Formula, Symmetry, System, Theory, Remark, Result, experiment
GaSbSe₂Te, -, 2D form, PBEsol, -, DOS within ~0.2 eV of E_F 0.341 states/eV per atom, -
tetragonal SnO₂, No. 137, -, PET-OMat-S (machine-learned potential), without LO-TO splitting, ω_max(Γ) 685 cm⁻¹, "SnO2 (rutile, P42/mnm): highest zone-centre phonon = 779.2 cm⁻¹ (powder, Raman)"
orthorhombic PtSn₄, No. 68, -1.2% (001) biaxial strain, rSCAN, -, calculated bandgap 0.00 eV, "unstrained PtSn4 (orthorhombic PtSn4 type, Ccce): band gap = 0 eV (metallic, no gap)"
tetragonal Tl₂BrCl, No. 123, -, PET-MAD-S 1.6 (machine-learned potential), -, volume 30.3 Å3/atom, -